Simulation summary

According to r2SCAN+rVV10 shifted to the HSE06 gap, C8H12Br4Se in P-1 has a Abbe number of 11.
At the HSE06 level, electrons in SrGa12O19 in P63/mmc shows a highest power factor over relaxation time (600 K) of 6.2 ×10¹⁰ W/(m K² s) and a highest power factor over relaxation time (900 K) of 11 ×10¹⁰ W/(m K² s).
According to r2SCAN, Cu2ZnIrO6 in #146 has a states at Fermi level with spin-orbit coupling of 0.12 per eV per atom.
At the HSE06 + spin-orbit coupling level, BiInS2 in #15 shows a undoped Seebeck coefficient (300 K) of -1 μV/K, a undoped Seebeck coefficient (600 K) of -3 μV/K and a undoped Seebeck coefficient (900 K) of -4 μV/K.
At the r2SCAN+rVV10 with HSE06 band edges level, the HgCdTe2(001) [zincblende (100)]/cubic GaN(100) heterojunction (remark: this method missed its lab check) shows a valence offset (film less substrate) of 1.62 eV and a conduction offset (film less substrate) of -1.00 eV.
At the r2SCAN+rVV10 level, C30H15IN9 in P1 shows a volume of 11.8 Å³ per atom. In the lab, C30H15IN9 (P1) shows a volume of 12.37 Å³/atom (298 K, diffraction).
At the HSE06 + spin-orbit coupling level, paraelectric antimony sulfoiodide in #62 shows a undoped conductivity over relaxation time (900 K) of 5.7e-05 ×10¹⁸ per Ω m s.
According to r2SCAN, GdAuSn in #186 has a quadrupole coupling size (Au) of 58.6 MHz and a highest NQR line (Au) of 29.3 MHz.
At the r2SCAN+rVV10 shifted to the HSE06 gap level, Rb2CeScSe4 in #10 shows a refractive index at 589 nm (perpendicular to the ab plane) of 2.13, a refractive index at 589 nm (along b) of 2.27 and a refractive index at 589 nm (along a) of 2.28.
According to r2SCAN + spin-orbit coupling, ScCoIr2B in #123 has a magnetic anisotropy constant of 0.48 MJ/m³, a magnetic anisotropy energy of 0.20 meV per magnetic atom, a magnetic anisotropy field of 4.5 T, a magnetic hardness parameter of 2.89 and a bound on the energy product of 14 kJ/m³.
At the r2SCAN level, Ge3Sb4O12 in #220 (for T = 300 K) shows a four phonon percent of heat carrying phonons scattering of 7.
According to r2SCAN shifted to the HSE06 gap, BaCaTc2O8 in P-3m1 has a direct absorption at 589 nm of 4.6 per μm.